KLaSn2O6 [No. 121], ε_biax = -2.25% in the (001) plane, all other strains zero / PBEsol / computed smallest direct gap 2.199 eV
SnHfO4 [Cmmm], on the lattice of SnGeO4 / PBE0 / computed smallest direct gap 5.817 eV
wurtzite BAs [No. 186] / HSE06 / computed smallest direct gap 3.020 eV; vs experiment: BAs (F-43m): smallest direct gap 4.12 eV (298 K, ellipsometry)
CdZnSe2 [No. 156], +1% (0001) biaxial strain / WC / computed smallest direct gap 0.791 eV; vs experiment: unstrained CdZnSe2 (alloy, F-43m): band gap 2.1 eV (experimental value quoted from Adachi's 2009 compilation)
Sn4S5Se3 [Cm], +1.6% uniaxial strain along [100] / HSE06@PBE / computed smallest direct gap 1.180 eV; vs experiment: unstrained SnS1.25Se0.75 (alloy, P-3m1): optical gap 1.71 eV (300 K, piezoreflectance)
ScAl3O6 [Pm] / PBE / computed smallest direct gap 3.371 eV
Al6Se5S [No. 8] / LDA / computed smallest direct gap 1.253 eV
Sn3S4Se2, sheet, uniaxial strain of -0.75% in the sheet plane, transverse to the shortest primitive vector / PBE+D3 / computed smallest direct gap 1.035 eV
Lu2YSc3O9 [No. 156] / HSE06 / computed smallest direct gap 5.620 eV
InAlN2 [No. 26] / HSE06@PBE / computed smallest direct gap 2.490 eV; vs experiment: Al0.5In0.5N (alloy, wurtzite, P63mc): optical gap 2.56 eV (film, sputtered on sapphire, degenerate n-type 10^20-10^21 cm-3, Burstein-Moss shifted)
InGaAlN3 [No. 8], +1.2% (010) biaxial strain / revPBE / computed smallest direct gap 1.121 eV
β-SiC, +3% (001) biaxial strain / GW (G0W0 from PBE) / computed smallest direct gap 5.456 eV; vs experiment: unstrained SiC (3C, F-43m): smallest direct gap 6.0 eV (298 K)